DFT results

1. AlGaInAs₃ (space group C2): r²SCAN lattice constant a 5.805 Å, lattice constant b 17.43 Å, lattice constant c 5.829 Å
2. Ti2MoNi (space group P4/mmm): HSE06 density of states within about 0.2 eV of the Fermi level 0.649 states/eV per atom
3. In₆Cu₃Co (space group P3m1), neutral native copper interstitial, supercell of 30 atoms: r²SCAN+rVV10 density of states within about 0.4 eV of the Fermi level 0.302 states/eV per atom
4. ordered Sn₀.₂₅Ge₀.₇₅ (space group R-3m), aluminum substituting for tin, site fraction 1/8: BEEF-vdW (remark: doubtful: it includes the strain energy of another functional's geometry) substitution energy -0.02 eV
5. Sn₃Pb₄S₄Se₃ (space group Cm), arsenic substituting for selenium (site 1 of 3), site fraction 1/9: GGA-PBEsol (remark: doubtful) substitution energy 1.29 eV
6. ordered In₀.₄Al₀.₆P₀.₈Sb₀.₂ (space group Cm), neutral hydrogen interstitial, 30-atom supercell, elemental reference states: PET-OMat-S (machine-learned potential) defect formation energy 1.10 eV
7. MoTaV₂S₈ (space group P-6m2), iodine substituting for sulfur (site 4 of 4), site fraction 1/24: LDA (remark: doubtful: it includes the strain energy of another functional's geometry) substitution energy 0.52 eV
8. Sn₄Ni₂Ca₃ (space group C2/m), (010) surface plane, film thickness 9.1 Å: GGA-PBEsol surface energy 0.91 J/m2
9. GaNiMgSr (space group R3m), neutral gallium-on-nickel antisite, 32-atom supercell, elemental reference states: MACE-MPA-0 (machine-learned potential) defect formation energy -0.28 eV
10. SnInAg₅ (space group P4/mmm), neutral tin-on-silver antisite (12-fold site), supercell of 28 atoms: GGA-PBEsol (remark: doubtful) density of states within about 0.4 eV of the Fermi level 0.329 states/eV per atom
11. AlScGe (space group P4/nmm), tantalum substituting for scandium, site fraction 1/8: r²SCAN lattice constant a 3.844 Å, lattice constant c 7.187 Å, mean distance from the doped site to its 9 nearest neighbours 2.834 Å, change in volume per atom -1.280 %
12. VNbO₄ (space group Cmcm): r²SCAN (remark: doubtful: two programs disagree under PBEsol) energy of mixing from VO2 and NbO2 in the Cmcm structure -95.84 meV/atom
13. Ni₅Pd₂Pt₂ (space group C2/m), (100) surface plane, film thickness 5.2 Å: r²SCAN (remark: doubtful: it includes the strain energy of another functional's geometry) surface energy 2.20 J/m2
14. Cu₃TiS₄ (space group I-42m): r²SCAN lattice constant a 5.271 Å, lattice constant c 10.59 Å
15. Ga6NP5 (space group C222), neutral Cu interstitial, 24-atom cell, from the pure elements: r²SCAN defect formation energy 2.09 eV
16. Al₅Ni₃PtRu (space group P4mm), (110) surface plane, film thickness 4.2 Å: HSE06 (remark: doubtful: it includes the strain energy of another functional's geometry) surface energy 1.86 J/m2
17. ordered MoSe₀.₅Te₁.₅ (space group Pm), atomically thin sheet, layer number N = 1: HSE06+D3(BJ) (remark: doubtful) work function 4.49 eV
18. Fe₄YGe₂ (space group P4₂/mnm): GGA-PBEsol lattice constant a 7.130 Å, lattice constant c 3.741 Å, density 7.990 g/cm³, mean distance to the nearest neighbour 2.413 Å, shortest distance between two atoms 2.323 Å; vs lab value: a = 7.315, c = 3.867 Å (polycrystal, 293 K, neutron powder diffraction)
19. ordered Cd₀.₂Zn₀.₈O (space group I-4): MACE-MPA-0 (machine-learned potential) volume 13.2 Å³/atom
20. Ni₃Ca₂As₄ (space group P4mm), germanium substituting for arsenic (5-fold site), site fraction 1/16: HSE06 (remark: doubtful: it includes the strain energy of another functional's geometry) substitution energy 0.51 eV
21. SnGeSi (space group Imma), (010) surface, 4.2 Å film, hydrogen-capped: HSE06 electron affinity 3.29 eV
22. Li5CuO4 (space group C2/m), neutral Cu vacancy, 40-atom cell, from the pure elements: GGA-PBEsol defect formation energy 5.55 eV
23. LaScPd2Ga2, (10-10) film, about 12 Å thick: PBEsol+DMFT largest lasting moment of a d shell in the paramagnet 0.012 μB, largest instantaneous moment of a d shell 0.775 μB, mass enhancement of the quasiparticles 1.005
24. LuLaO₃ (space group P3m1), (11-20) surface plane, film thickness 3.7 Å: SevenNet-0 (machine-learned potential) surface energy 0.86 J/m2
25. In3Al2N2P3 (space group Imm2), (010) surface, 7.7 Å film: r²SCAN+rVV10 calculated band gap 0.67 eV
26. ordered Cd₀.₅Hg₀.₅S (space group I-42d), zinc substituting for cadmium, site fraction 1/8: r²SCAN substitution energy -0.25 eV
27. BaCo2N2 (space group I4/mcm), C substituting for N, 1 in 12: HSE06 density of states within about 0.4 eV of the Fermi level 0.219 states/eV per atom
28. ZnLiRbO₂ (space group C2/m): HSE06 volume 13.8 Å³/atom
29. Ti₂B₃ (space group C2/c): HSE06 density of states within about 0.4 eV of the Fermi level 0.220 states/eV per atom
30. CrW₃B₄ (space group P1), carbon substituting for boron (site 4 of 4), site fraction 1/16: HSE06 (remark: doubtful: the cell isn't fully relaxed) substitution energy 2.54 eV
31. Na2Li2SrP2 (space group R-3m): r²SCAN+D3(BJ)-ATM mean electron mass 0.42 m_e
32. ZrMoN (space group P4/nmm), (101) surface, 11.8 Å film: optB88-vdW (remark: doubtful: it includes the strain energy of another functional's geometry) surface energy 3.36 J/m2